{"compound": "TiPdAu", "space_group": "I4mm", "method": "MS0", "N(E) within ~0.2 eV of E_F [states/eV per atom]": 0.401, "mean Fermi velocity ⟨v_F⟩ [10⁵ m/s]": 4.429}
{"compound": "Zr2FeIn", "space_group": "P4/mmm", "method": "PBEsol+SOC", "N(E) within ~0.2 eV of E_F [states/eV per atom]": 0.814, "maximum site-projected spin moment [μB]": 1.007, "magnitude of the largest atomic orbital magnetic moment [μB]": 0.023}
{"compound": "V2Pt3Zn", "space_group": "P4/mmm", "method": "optB88-vdW", "N(E) within ~0.2 eV of E_F [states/eV per atom]": 0.593}
{"compound": "LaTiC", "space_group": "Pmmn", "system": "lattice parameters set to LaScC values", "method": "rev-vdW-DF2", "N(E) within ~0.2 eV of E_F [states/eV per atom]": 1.080}
{"compound": "SRO (SrRuO3)", "space_group": "I4/mcm", "system": "-1% [001] uniaxial strain", "method": "r2SCAN", "N(E) within ~0.2 eV of E_F [states/eV per atom]": 0.250, "spin polarisation in the vicinity of the Fermi level [%]": -93.45, "maximum site-projected spin moment [μB]": 1.242, "total energy per atom referenced to zero strain [meV atom⁻¹]": 1.026, "uniaxial stress (tension positive) [GPa]": -2.788, "experiment": "unstrained SrRuO3 (Pnma): ordered moment = 1.4 μB (for Ru, neutron powder diffraction)"}
{"compound": "Ag5Al", "space_group": "P4/mmm", "system": "+0.75% [100] uniaxial strain", "method": "PBEsol", "N(E) within ~0.2 eV of E_F [states/eV per atom]": 0.287, "total energy per atom referenced to zero strain [meV atom⁻¹]": 0.426, "uniaxial stress (tension positive) [GPa]": 0.542}
{"compound": "ZrMo3CN", "space_group": "Imm2", "method": "MS-B86bl", "N(E) within ~0.2 eV of E_F [states/eV per atom]": 0.491}
{"compound": "SrGdAu2Ga2", "space_group": "P-3m1", "method": "r2SCAN", "N(E) within ~0.2 eV of E_F [states/eV per atom]": 0.520, "spin polarisation in the vicinity of the Fermi level [%]": -13.46, "maximum site-projected spin moment [μB]": 7.091}